Simulation summary

TiCoIrCu in No. 93 (using the TiCoIrAl cell parameters) was studied in r²SCAN+rVV10 (remark: doubtful), where its computed band gap equals 0.00 eV.
InAgTeSe in No. 10 (using the YAgTeSe cell parameters) was studied in HSE06, where its computed band gap equals 0.00 eV.
YbSbO4 in I41/amd was studied in HSE06, where its bulk modulus equals 144 GPa.
Within LDA, Bi2GaSbTe6 in Pm (remark: doubtful: it includes the strain energy of another functional's geometry) is found to have an energy of formation of -0.14 eV per atom.
Within SG4, PdCo2AsTe in No. 11 is found to have a volume of 15.9 Å³ per atom.
CsZnP in No. 187 (-1.6% [1-100] uniaxial strain) was studied in PBEsol, where its volume equals 27.1 Å³ per atom.
Within HSE06, NaSbF6 in No. 225 is found to have a computed band gap of 7.10 eV.
WCu6Al5 in No. 65 was studied in PET-MAD-S 1.6 (machine-learned potential), where its shear modulus (Hill average) equals 57.10 GPa, its Young's modulus (Hill average) equals 149.5 GPa, its Poisson's ratio (Hill average) equals 0.309, its longitudinal speed of sound in a polycrystal equals 5.302 km/s, its transverse speed of sound in a polycrystal equals 2.787 km/s and its elastic Debye temperature equals 392.8 K.
Nb2WSi3C6 in P3m1 (+6.75% shear strain between [11-20] and [0001]) was studied in vdW-DF3-opt1 (remark: doubtful: the average over energy may be far from the value at the Fermi level itself, and can even change the other way), where its density of states within about 0.4 eV of the Fermi level equals 0.381 states/eV per atom.
Within PBEsol, Sc2BiSe in No. 59 is found to have a lowest optical phonon at the zone centre (negative if imaginary) of 33.76 cm⁻¹.
ZrSeS in P-4m2 (+1% uniaxial strain along [100]) was studied in r2SCAN, where its energy relative to the unstrained cell equals 0.512 meV/atom and its uniaxial stress, positive in tension equals 0.695 GPa.
Within HSE06, K3AlF6 in No. 139 is found to have a density of 2.490 g/cm³, a mean distance to the nearest neighbour of 2.040 Å, a lattice constant a of 6.248 Å, a lattice constant c of 8.825 Å and a mean distance from the K site to its first shell of neighbours of 2.568 Å.
Within PET-OMat-S (machine-learned potential), YPdMn in No. 51 (remark: not the ground state; doubtful: it relaxed to a cell whose proportions differ from the given one's by over 8%) is found to have a shear modulus (Hill average) of 29.77 GPa, a Young's modulus (Hill average) of 78.50 GPa, a Poisson's ratio (Hill average) of 0.319, a longitudinal speed of sound in a polycrystal of 4.036 km/s, a transverse speed of sound in a polycrystal of 2.083 km/s and an elastic Debye temperature of 255.0 K.
Within HISS, Ti3V2N4 in C2/m (at 4 GPa) is found to have a density of states within about 0.2 eV of the Fermi level of 0.154 states/eV per atom.
Within SevenNet-0 (machine-learned potential), ZrPt2Ga in No. 131 is found to have a lowest optical phonon at the zone centre (negative if imaginary) of -41.84 cm⁻¹.
Ba2As2O7 in No. 12 was studied in PBEsol, where its volume equals 18.3 Å³ per atom.
Within r2SCAN, Sr4Ni3As in No. 25 is found to have a volume of 26.4 Å³ per atom.
Within LDA, Co6SiSb in P4/mmm (-2.25% uniaxial strain along [001]) is found to have a computed band gap of 0.00 eV.
Within HSEsol, Ba2ZnSeO6 in No. 225 is found to have a computed smallest direct gap of 1.577 eV.
ordered Zr0.5Ti0.5N in No. 8 was studied in PBEsol, where its energy of formation equals -1.88 eV per atom.
Na2TlPO4 in I-42m was studied in DSH, where its computed smallest direct gap equals 6.202 eV.
NiPtSi4 in No. 18 was studied in r2SCAN, where its elastic Debye temperature equals 437.1 K.
When ZrO2 (P21/c) is measured, the volume is 11.74 Å³/atom (diffraction). Within MACE-MPA-0 (machine-learned potential), ZrO2 in Pbcn is found to have a volume of 13.0 Å³ per atom.
Within PBEsol, Li6UO6 in No. 166 (+1% [1-100] uniaxial strain) is found to have a static permittivity of 6.9.
Within r2SCAN, Ti2WMoC4 in No. 12 is found to have a density of states within about 0.2 eV of the Fermi level of 0.312 states/eV per atom, a shear modulus (Hill average) of 222.8 GPa, a Young's modulus (Hill average) of 541.2 GPa, a Poisson's ratio (Hill average) of 0.215, a longitudinal speed of sound in a polycrystal of 8.427 km/s and a transverse speed of sound in a polycrystal of 5.079 km/s.
Mo2GaC MAX phase in No. 194 (-2.4% [0001] uniaxial strain) was studied in HSE06, where its density of states within about 0.2 eV of the Fermi level equals 0.418 states/eV per atom.
Within vdW-DF-cx, Sr4PBiSe in No. 107 is found to have a volume of 36.5 Å³ per atom.
TiMo2TaSi4 in No. 25 (-2.4% (100) biaxial strain) was studied in PBEsol, where its computed band gap equals 0.00 eV.
Within r2SCAN, Ba2DySbO6 in Fm-3m is found to have a net moment of 0.50 μB per atom.
Within PBEsol+D3, SiNH6F in No. 160 (remark: doubtful) is found to have a hole mass (harmonic mean over directions) of 6.042 m_e.
Cr3In in No. 223 was studied in LAK, where its computed band gap equals 0.00 eV.
HfCrIr6 in No. 123 was studied in WC, where its net moment equals 0.06 μB per atom.